Simulation summary

Q: What does DFT (r2SCAN) give for sodium cadmium ruthenium oxide (Na3Cd3RuO8) (No. 166)?
A: The nearest neighbours (Ru–O) is 1.91 Å, the nearest neighbours (Cd–O) is 2.19 Å and the nearest neighbours (Na–O) is 2.36 Å.

Task: estimate the DFT (r2SCAN) result for Ho4NiB14 (P4/mnc).
Answer: volume 10.1 Å³ per atom
Measurements on it find a volume of 10.20 Å³/atom (300 K, diffraction).

Task: estimate the r2SCAN+U result for strontium iron fluoride (SrFeF5) (No. 71).
Answer: mean Bader basin volume (Sr) 17.7 Å³, mean Bader basin volume (Fe) 7.2 Å³ and mean Bader basin volume (F) 17.1 Å³

Q: What does DFT (r2SCAN) give for Ni4GeSi3 (No. 11)?
A: The reflectance (450 nm) is 48 %, the reflectance (550 nm) is 53 %, the reflectance (633 nm) is 51 % and the reflectance (650 nm) is 50 %.

Q: What does r2SCAN+rVV10 give for La(NO3)3 (P21/c)?
A: The electron effective mass is 4.50 electron masses.

Task: estimate the r2SCAN+rVV10 result for niobium vanadium selenide (NbVSe4) (No. 187).
Answer: theoretical band gap 0.00 eV

Q: What does r2SCAN+U give for sodium cerium titanium oxide (NaCeTi2O6) (No. 155)?
A: The magnetic moment is 0.10 μB per atom.

Q: What does DFT (r2SCAN) give for intermetallic La4YSn3 (No. 140)?
A: The shear modulus is 19.8 GPa, the Young's modulus is 52.6 GPa, the Poisson ratio is 0.33, the density is 6.51 g/cm³, the hydrostatic bulk modulus is 49.7 GPa and the universal anisotropy index is 0.80.

Task: estimate the DFT (r2SCAN) result for CaIn5Al (P4/mmm).
Answer: resistivity times mean free path along worst axis 13.5 ×10⁻¹⁶ Ω m²

Task: estimate the DFT (r2SCAN) result for CsMoO2(NO3)3 (No. 5).
Answer: electrons per atom (filled shells, O 2p) 4.5 and band centre from the valence band top (filled shells, O 2p) -2.82 eV

Q: What does DFT (r2SCAN) give for intermetallic SrPd4In2 (No. 140)?
A: The formation energy is -0.66 eV per atom.

Q: What does DFT (r2SCAN) give for cesium gallium hydride (CsGaH4) (No. 62)?
A: The mean Bader basin volume (Cs) is 40.1 Å³, the mean Bader basin volume (Ga) is 17.6 Å³ and the mean Bader basin volume (H) is 14.0 Å³.

Q: What does r2SCAN+rVV10 give for C6H8Cl2N4S2 (No. 14)?
A: The bulk over shear modulus is 2.18, the longitudinal sound speed is 4.00 km/s, the transverse sound speed is 2.13 km/s, the mean sound speed is 2.38 km/s, the Debye temperature is 315 K and the minimum lattice thermal conductivity is 0.91 W/(m K).

Q: What does DFT (r2SCAN) give for La2SiO5 (No. 14)?
A: The electrons per atom (filled shells, La 5d) is 1.1, the band centre from the valence band top (filled shells, La 5d) is -2.11 eV, the electrons per atom (filled shells, La 4f) is 0.2, the band centre from the valence band top (filled shells, La 4f) is -1.06 eV, the electrons per atom (filled shells, Si 3p) is 0.8 and the band centre from the valence band top (filled shells, Si 3p) is -3.63 eV.

Task: estimate the DFT (r2SCAN) result for potassium germanide (KGe) (No. 142).
Answer: electron mass (in the ab plane) 0.36 m_e and electron mass (along c) 0.43 m_e

Q: What does r2SCAN+rVV10 give for thallium nickel sulfide (TlNiS) (No. 14)?
A: The sunlight absorbed by an opaque piece is 54 %, the daylight through a 10 nm film is 29 %, the width of hyperbolic range is 0.00 eV and the mean interband ε2 from 800 to 2500 nm is 22.